Computed values

- YAlS$_3$ (yttrium aluminum sulfide) [P6$_3$/mmc], P = 2.5 GPa: PBEsol H − H(Pm$\bar{3}$m) -334.9 meV/atom
- TiPdGe (titanium palladium germanide) [P$\bar{6}$2m], -1.5% (0001) biaxial strain: r2SCAN mean atomic volume 15.4 Å³ per atom; vs measured: unstrained TiPdGe (P-62m): volume = 15.52 Å³/atom (293 K, diffraction)
- PbSnO$_2$ (lead tin oxide) [P4/nmm]: PBE+D3(BJ) mean atomic volume 19.0 Å³ per atom
- GaAlO3 [R-3], at 4.5 GPa: HSE06@PBE computed VBM–CBM gap 6.10 eV; vs measured: GaAlO3 (alloy, R-3c): band gap = 6.45 eV (film, XPS energy-loss onset)
- ordered GaTe$_{0.5}$Se$_{0.5}$ [P3m1]: PBE+D3(BJ) ΔH$_f$ -0.41 eV per atom
- Ge$_2$PbC$_3$ [P3m1], -2.25% strain along the [0001] axis, no transverse cell relaxation: TPSS N(E) within ~0.2 eV of E$_F$ 0.134 states/eV per atom
- Ta$_3$Al$_3$C$_5$ (tantalum aluminum carbide) [P6$_3$/mmc], P = 10 GPa: PBEsol volume strain ε$_V$ -3.724 %
- ordered Ga$_{0.75}$Al$_{0.25}$N [P3m1], +1% (0001) biaxial strain: PBEsol lattice parameter a 3.196 angstrom, lattice parameter c 10.23 angstrom, D$_{calc}$ 5.360 g/cc, mean distance to the closest neighbouring atom 1.935 angstrom, minimum first-shell coordination distance d$_{min}$ of Ga 1.949 angstrom, largest Ga–ligand distance in the first coordination shell 1.962 angstrom
- intermetallic Fe$_3$Co$_2$Pd$_5$ [C2/m], -0.8% (100) biaxial strain: PBE magnetic moment 1.44 μB/atom
- CdCoO$_2$ (cadmium cobalt oxide) [R3m]: PBEsol (remark: not the ground state) Fermi-surface average of v$_F$ 1.145 10⁵ m/s, largest atomic spin magnetic moment 2.396 Bohr magnetons
- HfZr$_2$O$_6$ (hafnium zirconium oxide) [P$\bar{3}$m1], P = 2 GPa: PBEsol harmonic mean of the directional hole effective masses 0.705 m_e
- ZrSiC$_2$ [P3m1]: SevenNet-0 (machine-learned potential) elastic stiffness constant C$_{44}$ 33.97 GPa, ν (Hill average) 0.363, polycrystalline longitudinal sound velocity 7.738 km/s, polycrystalline transverse sound velocity 3.584 km/s, Debye temperature from elastic constants 507.0 K
- wurtzite aluminum nitride [P6$_3$mc], +2.4% (0001) biaxial strain: PBEsol low-frequency dielectric constant 9.2; vs measured: unstrained AlN (2H, P63mc): static permittivity = 8.5
- TlCu$_3$HfSe$_4$ (thallium copper hafnium selenide) [P$\bar{4}$3m]: MACE-MPA-0 (machine-learned potential) mean atomic volume 27.3 Å³ per atom
- intermetallic Au$_7$Cu$_3$ [C2]: SevenNet-l3i5 (machine-learned potential) mean atomic volume 16.5 Å³ per atom
- B2 nickel monosilicide: RPBE ΔH$_f$ -0.23 eV per atom; vs measured: NiSi (Pnma): formation enthalpy = -86.3 kJ/mol